r2SCAN meta-GGA predicts that FeAl in Imma has a density of states N(E) averaged over approximately EF ± 0.2 eV of 0.550 states/eV per atom, an average band velocity magnitude at EF of 3.984 10⁵ m/s, a spin polarization near the Fermi level of -52.25 % and a largest local magnetic moment (spin contribution) of 2.416 μB. When FeAl (Pm-3m) is measured, the ordered moment is 0 μB (for Fe).

BEEF-vdW gives ordered Ba₀.₅Sr₀.₅Au₂ in Immm a density of states N(E) averaged over approximately EF ± 0.2 eV of 0.295 states/eV per atom.